Computed values

NbTaYLaO8 (space group P2) / hybrid DFT (HSE06) / calculated smallest direct gap: 5.261 eV
Ni2Co3Si10 (space group Immm) / SevenNet-l3i5 (machine-learned potential) / bulk modulus: 180 GPa
Si2GeO6 (space group C222), -2% biaxial strain in the (010) plane / DFT (PBEsol) / electron effective mass: 0.55 m_e
RbCuTiN2 (space group P-4m2), -0.75% uniaxial strain along [001] / SCAN / calculated smallest direct gap: 1.400 eV
ordered In0.5Ga0.5N (space group R-3m) / rev-vdW-DF2 (remark: doubtful: the gap is so narrow that the bands may be inverted) / hole mass (harmonic mean over directions): 0.604 m_e
cubic AlLaO3 (space group Pm-3m), +1% [110] uniaxial strain / DFT (PBE) / electron effective mass: 0.59 m_e
Ru2HfN3 (space group P-3m1) / SevenNet-0 (machine-learned potential) (remark: doubtful: it relaxed to a cell whose proportions differ from the given one's by over 8%) / lowest optical phonon at the zone centre (negative if imaginary): -92.10 cm⁻¹
As3Sb (space group Pm), under 1 GPa / DFT (PBEsol) (remark: without LO-TO splitting) / highest zone-center phonon: 211 cm-1
ordered Mg0.4Zn0.6O (space group Imm2), -2% [100] uniaxial strain / MACE-MPA-0 (machine-learned potential) / energy relative to the unstrained cell: 2.015 meV/atom / uniaxial stress, positive in tension: -2.641 GPa
GeBi2Te4, sheet, -0.8% uniaxial strain in its plane, at right angles to a shortest lattice vector / HSE06@PBE (remark: doubtful: the k-points may have missed a band edge, or a crossing of bands) / calculated band gap: 1.40 eV
InS (space group P63/mmc), initial structure: P63/mmc / hybrid DFT (HSE06) / calculated band gap: 1.65 eV [experiment: InS (Pnnm): band gap 1.9 eV (single crystal, 300 K, optical measurements)]
Nb2TiHfN4 (space group P2/m) / MACE-MPA-0 (machine-learned potential) / shear modulus (Hill average): 117.6 GPa / Young's modulus (Hill average): 310.9 GPa / Poisson's ratio (Hill average): 0.322 / longitudinal speed of sound in a polycrystal: 7.065 km/s / transverse speed of sound in a polycrystal: 3.618 km/s / elastic Debye temperature: 545.6 K
Sn2Co2Cu3Ag (space group R3m) / DFT (PBEsol) / formation energy: 0.16 eV/atom
Ti2SrBaO6 (space group R3m), +2% isotropic strain within the (0001) plane / rigid-ion Morse (force field) (remark: doubtful) / energy relative to the unstrained cell: 11.19 meV/atom / mean in-plane stress, positive in tension: 6.936 GPa
ordered PbSe0.5Te0.5 (space group P4/mmm), under 1.5 GPa / DFT (r2SCAN) / lattice constant a: 4.460 Å / lattice constant c: 6.308 Å / density: 8.218 g/cm³ / mean distance to the nearest neighbour: 3.154 Å / mean distance from the Pb site to its 6 nearest neighbours: 3.154 Å
CuPt-ordered InP0.5As0.5 (space group R3m), -1% [0001] uniaxial strain / DFT (r2SCAN) (remark: without LO-TO splitting) / highest zone-center phonon: 309 cm-1
Al2GaIn3N6 (space group P3m1), +1.5% isotropic strain within the (10-10) plane / DFT (r2SCAN) / lattice constant c: 16.62 Å / density: 5.713 g/cm³ / mean distance to the nearest neighbour: 2.001 Å / shortest distance from Al to its first shell of neighbours: 1.893 Å / longest distance from Al to its first shell of neighbours: 2.017 Å / strain normal to the (10-10) plane: -1.143 %
FeCuSeTe (space group Pmm2) / rev-vdW-DF2 / magnetic moment: 0.73 μB/atom
TiLi5NAs2 (space group P4/mmm) / DFT-LDA / calculated band gap: 0.00 eV
ordered RbCl0.6Br0.4 (space group Immm), -0.5% isotropic strain within the (001) plane / DFT (PBEsol) / electron effective mass: 0.39 m_e
ordered W0.25Mo0.75S2 (space group Imm2) / PBE+D3(BJ) / hole mass (harmonic mean over directions): 0.699 m_e
KTaO3 (space group Pm-3m) / DFT (PBE) (remark: doubtful) / hole mass (harmonic mean over directions): 1.531 m_e
Zn2STe (space group P63mc) / PET-OMat-S (machine-learned potential) / lowest optical phonon at the zone centre (negative if imaginary): 24.64 cm⁻¹
cubic GeTiO3 / SevenNet-l3i5 (machine-learned potential) / shear modulus (Hill average): 83.64 GPa / Young's modulus (Hill average): 220.3 GPa / elastic constant C11: 354.5 GPa / elastic constant C12: 123.0 GPa / elastic constant C44: 67.15 GPa / Poisson's ratio (Hill average): 0.317
wurtzite CdTe (space group P63mc) / DFT-LDA / shear modulus (Hill average): 14.75 GPa / Young's modulus (Hill average): 39.99 GPa / elastic constant C11: 66.81 GPa / elastic constant C12: 38.33 GPa / elastic constant C13: 31.42 GPa [experiment: CdTe (F-43m): shear modulus 14.2 GPa; CdTe (zincblende, F-43m): Young's modulus 37 GPa]
Pd3TiSi3Ge (space group Pm) / DFT (PBEsol) / density of states within about 0.2 eV of the Fermi level: 0.517 states/eV per atom
AuMn (space group Pm-3m), +0.5% [001] uniaxial strain / DFT-LDA / density of states within about 0.4 eV of the Fermi level: 0.643 states/eV per atom / largest spin moment on one atom: 3.479 μB / energy relative to the unstrained cell: 0.014 meV/atom / uniaxial stress, positive in tension: 0.043 GPa [experiment: unstrained AuMn (phase not stated): ordered moment 4.6 μB (for Mn, neutron diffraction)]
ordered Hf0.5Ti0.5O2 (space group I-4m2) / DFT (PBEsol) / calculated band gap: 2.20 eV [experiment: Hf0.5Ti0.5O2 (orthorhombic, Pbcn): optical gap 3.42 eV (nanostructure, nanocrystalline sputtered film, allowed indirect transition, optical transmission)]
ordered CdS0.5Se0.5 (space group P4/nmm) / LAK / calculated smallest direct gap: 1.406 eV
beta-Ge3N4, -1.5% isotropic strain within the (0001) plane / DFT (PBEsol) (remark: without LO-TO splitting) / highest zone-center phonon: 912 cm-1 [experiment: unstrained Ge3N4 (Fd-3m): highest zone-centre phonon 854 cm⁻¹ (polycrystal, Raman)]
NbC (space group P-6m2) / PBE+rVV10L / volume: 11.7 Å³/atom [experiment: NbC (Fm-3m): volume 11.16 Å³/atom (diffraction)]
MgSnCd2O4 (space group P4mm), under 5 GPa / HSE03 / calculated smallest direct gap: 1.724 eV